Computed values

GFN1-xTB (tight binding) gives hexagonal ordered W$_{0.5}$Mo$_{0.5}$S$_2$ (P$\bar{6}$m2, no. 187) (uniaxial [0001] strain of +3.6%) a volume of 17.9 Å³/atom.

MACE-MPA-0 (machine-learned potential) predicts that In3GaAl2N6 (Cm) (-1.2% biaxial strain in the (001) plane) has an energy relative to the unstrained cell of 2.917 meV/atom and a mean in-plane stress, positive in tension of -2.962 GPa.

r²SCAN gives CuMnSb (I-4m2) (remark: doubtful: it includes the strain energy of another functional's geometry) a formation energy of -0.13 eV/atom.

r²SCAN predicts that TaWMoAl (F-43m) has a density of states within about 0.2 eV of the Fermi level of 1.030 states/eV per atom and a mean Fermi velocity of 3.570 10⁵ m/s.

GFN1-xTB (tight binding) gives monoclinic titanium molybdenum tin sulfide (TiMo$_2$SnS$_8$) (C2/m, no. 12) (+0.8% equibiaxial strain in (001)) a density of states within about 0.4 eV of the Fermi level of 0.684 states/eV per atom, an energy relative to the unstrained cell of 0.691 meV/atom and a mean in-plane stress, positive in tension of 0.564 GPa.

PET-OMAD-S+D3(BJ) (machine-learned potential) gives BiS2 (C2/m) a volume of 21.7 Å³/atom.

GGA-PBEsol predicts that TiSiC2 (P3m1) (-0.8% uniaxial strain along [11-20]) has a mean transverse strain of 0.200 %.

r²SCAN gives triclinic indium gallium aluminum arsenide (In$_2$Ga$_3$AlAs$_6$) (P1, no. 1) (-2.4% equibiaxial strain in (001)) a lattice constant a of 3.996 Å, a lattice constant b of 6.825 Å, a lattice constant c of 10.59 Å, a density of 5.359 g/cm³, a mean distance to the nearest neighbour of 2.445 Å and a shortest distance from Ga to its first shell of neighbours of 2.409 Å.

PET-MAD-S 1.6 (machine-learned potential) gives Ga3PAsSb (P3m1) a volume of 23.9 Å³/atom.

HSE06@PBE gives rhombohedral lithium tantalum niobium oxide (Li$_2$TaNbO$_6$) (R3, no. 146) (uniaxially strained by +3.6% along [0001], zero transverse strain) a calculated band gap of 5.38 eV.

GGA-PBE predicts that rhombohedral intermetallic PdPtNi$_2$ (R$\bar{3}$m, no. 166) (at the lattice parameters of FePtNi$_2$) has a net magnetic moment of 0.49 μB/atom.

GGA-PBEsol predicts that tetragonal barium europium vanadium oxide (BaEuV$_2$O$_6$) (P4/mmm, no. 123) has a formation energy of -2.86 eV/atom.

r²SCAN+rVV10 gives trigonal MgZn$_7$S$_6$Se$_2$ (P3m1, no. 156) a hole mass (harmonic mean over directions) of 0.448 m_e.

LDA gives orthorhombic FeGeSi (Ima2, no. 46) (AFM stacking of FM (110) layers) a net magnetic moment of 0.00 μB/atom.

LDA predicts that rhombohedral BaMgC$_2$O$_6$ (R$\bar{3}$c, no. 167) has a volume of 11.6 Å³/atom. As measured, BaMgC2O6 (R32) has a volume of 12.21 Å³/atom (diffraction).

r²SCAN predicts that monoclinic ordered In$_{0.5}$Ga$_{0.5}$N (Cm, no. 8) has a formation energy of -0.33 eV/atom.

MS2 gives tetragonal SrFeCO$_2$ (P4/mmm, no. 123) (AFM stacking of FM (001) layers) (remark: doubtful: it includes the strain energy of another functional's geometry) an energy relative to the ferromagnetic start of -6.32 meV per Fe atom.

r²SCAN predicts that HgZnSe2 (P3m1) (+0.8% biaxial strain in the (10-10) plane) has a lattice constant c of 6.986 Å, a density of 6.710 g/cm³, a mean distance to the nearest neighbour of 2.518 Å, a shortest distance from Se to its first shell of neighbours of 2.456 Å, a longest distance from Se to its first shell of neighbours of 2.657 Å and a strain normal to the (10-10) plane of -0.828 %.

BLYP gives stannite-type Cu$_2$HgGeS$_4$ (remark: doubtful: the gap is so narrow that the bands may be crossed or inverted) a calculated smallest direct gap of 0.023 eV. As measured, Cu2HgGeS4 (high-temperature orthorhombic, Pmn21) has a band gap of 1.6 eV.

GGA-PBEsol predicts that tetragonal barium tantalum titanium oxide (Ba$_3$TaTi$_2$O$_9$) (P4/mmm, no. 123) has a density of states within about 0.4 eV of the Fermi level of 0.193 states/eV per atom.

SevenNet-0 (machine-learned potential) predicts that monoclinic intermetallic Ir$_2$CoAl$_3$ (C2/m, no. 12) has a shear modulus (Hill average) of 30.03 GPa, a Young's modulus (Hill average) of 85.77 GPa, a Poisson's ratio (Hill average) of 0.428, a longitudinal speed of sound in a polycrystal of 4.646 km/s, a transverse speed of sound in a polycrystal of 1.649 km/s and an elastic Debye temperature of 236.4 K.

GGA-PBE predicts that trigonal ordered AlAs$_{0.5}$Sb$_{0.5}$ (P3m1, no. 156) (uniaxial [0001] strain of -1%) has a volume of 26.6 Å³/atom.

GGA-PBE predicts that monoclinic Al$_4$GaP$_4$Sb (Cm, no. 8) (-4.5% equibiaxial strain in (001)) has a volume of 21.3 Å³/atom.

GGA-PBE gives MgZnSi2N4 (Pc) (+1% biaxial strain in the (001) plane) a mean electron effective mass of 0.33 m_e.